With GGA-PBEsol, we obtain for Ir2Rh (P4/mmm) a density of states within about 0.4 eV of the Fermi level of 1.040 states/eV per atom. Calculations on NbSn2PtTe7Se (Pm) with SCAN (remark: doubtful: it includes the strain energy of another functional's geometry) yield a formation energy of -0.24 eV per atom. With HSE, we obtain for Na2SrO2 (P-3m1) a theoretical widest gap near the Fermi level of 4.276 eV and a theoretical gap between filled and empty levels of 4.276 eV. Calculations on RbK2NbO4 (I-42m) with SevenNet-l3i5 (machine-learned potential) yield an elastic constant C44 of 15.17 GPa, a Poisson's ratio (Hill average) of 0.374, a longitudinal speed of sound in a polycrystal of 3.950 km/s, a transverse speed of sound in a polycrystal of 1.774 km/s and an elastic Debye temperature of 209.5 K. Calculations on In3BAs2Sb2(010) surface (Cm) (slab thickness = 10.5 Å) with MACE-MPA-0+D3(BJ) (machine-learned potential) yield a surface energy of 0.57 J/m². Calculations on TaMo2B2 (P4/mbm) with r²SCAN yield a lattice constant a of 6.091 Å, a lattice constant c of 3.174 Å, a density of 11.13 g/cm³, a mean distance to the nearest neighbour of 2.208 Å and a mean distance from B to its nearest neighbour of 1.905 Å. Calculations on ZnSnBi2 (I-42d) with PET-OMat-S (machine-learned potential) yield an elastic constant C44 of 20.93 GPa, a Poisson's ratio (Hill average) of 0.317, a longitudinal speed of sound in a polycrystal of 2.801 km/s, a transverse speed of sound in a polycrystal of 1.451 km/s and an elastic Debye temperature of 146.0 K. Calculations on Si substituting for In in In2Ga2P3As (Amm2) (1 in 8) with HSE (remark: doubtful: it includes the strain energy of another functional's geometry) yield a substitution energy of 1.43 eV. With GGA-PBEsol, we obtain for Cd replacing Mn in AlB2-type manganese diboride (P6/mmm) (1 in every 8 substituted) a substitution energy of 5.54 eV. Calculations on NbW2Se6 (Cm) with optB88-vdW (remark: doubtful: it includes the strain energy of another functional's geometry) yield a formation energy of -0.63 eV per atom. With HSE, we obtain for a (110)-oriented film of ordered SrMg0.5Zn0.5 (roughly 14 angstroms thick, using the ordered phase's crystallographic axes, outermost zinc atoms replaced by mercury) a density of states within about 0.2 eV of the Fermi level of 0.721 states/eV per atom. With HISS, we obtain for a (110)-oriented film of Pb3SnSe4 (slab thickness ca. 12 Å, Miller indices {100} in the underlying cubic lattice, Zn substitution at the outermost Sn positions) a theoretical band gap of 1.19 eV. With GGA-PBEsol, we obtain for a neutral Mo vacancy (next to 12 Fe, 3 Mo and 1 W) in WMo3Fe8 (P3m1) (36-atom cell) (remark: doubtful: a reported test of magnetic order or of stability may not show what is said of it) a net spin moment of the cell of 11.66 μB. Calculations on As replacing P (site 2 of 2) in ordered K0.5Na0.5MgP (P4mm) (1 in every 8 substituted) with TPSSh yield a theoretical widest gap near the Fermi level of 2.097 eV and a theoretical gap between filled and empty levels of 2.097 eV. Calculations on ordered Mo1.5W0.5Ru5Cu (Imm2) with HSE yield a theoretical band gap of 0.00 eV. With r²SCAN, we obtain for the neutral O vacancy (next to 1 Ta) in Sr2TaO4 (I4/mmm) (supercell of 35 atoms) a density of states within about 0.4 eV of the Fermi level of 0.265 states/eV per atom. Calculations on Pt2Ag (P3) with r²SCAN yield a lattice constant a of 5.597 Å and a lattice constant c of 6.977 Å. With r2SCAN+rVV10, we obtain for SrIn2SnO6(11-20) surface (R-3) (slab thickness = 5.5 Å) an electron affinity of 4.09 eV. Calculations on a (100) film of V6Mo (about 9 Å thick ({332} on the underlying cubic axes), with Ta for the outermost V) with HSE yield a density of states within about 0.2 eV of the Fermi level of 0.806 states/eV per atom. Calculations on the neutral Sn vacancy in PdSn2 (Fm-3m) (supercell of 24 atoms) with r2SCAN+rVV10 yield a density of states within about 0.4 eV of the Fermi level of 0.390 states/eV per atom. With MGGAC, we obtain for Sc2Co2Zn(100) surface (Immm) (slab thickness = 11.8 Å) a density of states within about 0.2 eV of the Fermi level of 0.692 states/eV per atom. Calculations on TaNiGa(11-20) surface (P-6m2) (slab thickness = 6.2 Å) with r²SCAN yield a density of states within about 0.2 eV of the Fermi level of 0.915 states/eV per atom. With GGA-PBEsol, we obtain for AuGaTe3 (P-1) (remark: without LO-TO splitting) a highest zone-center phonon of 225 cm⁻¹. Calculations on a Te substitutional in hexagonal diamond silicon (1 in every 72 substituted) with DFT-LDA (remark: doubtful: it includes the strain energy of another functional's geometry) yield a substitution energy of 1.54 eV. Calculations on copper(II) tantalate(100) surface (Imm2) (slab thickness = 11.3 Å) with HSE yield an ionization energy of 7.94 eV. Measurements on SiO2 (P3221) find a band gap of 9.0 eV (quartz, approximate). Calculations on alpha-quartz silica with GGA-PBEsol yield a theoretical band gap of 5.70 eV. Calculations on Pb replacing Sn in HfRh6Sn (P4/mmm) (1 in every 4 substituted) with HSE yield a substitution energy of 1.19 eV. Calculations on Mg5MnPt6 (Immm) with HSE yield a magnetic moment of 0.39 μB per atom. With MVS, we obtain for the (110) surface of CaMgLa2 (P4/mmm) (5.7 Å film) (remark: doubtful) a density of states within about 0.2 eV of the Fermi level of 0.804 states/eV per atom. As measured, undoped InSe (P-6m2) has a band gap of 1.31 eV (4 K, near-band-edge photoluminescence peak). With HSE06+D3, we obtain for Y replacing In (site 2 of 2) in epsilon-indium monoselenide (1 in every 16 substituted) a theoretical widest gap near the Fermi level of 1.261 eV and a theoretical gap between filled and empty levels of 1.261 eV. Calculations on MgHf2In (P4/mmm) with HSE yield a volume of 21.4 Å³ per atom. Calculations on RbLiCdSe2 (I-4m2) with WC yield a theoretical band gap of 1.43 eV.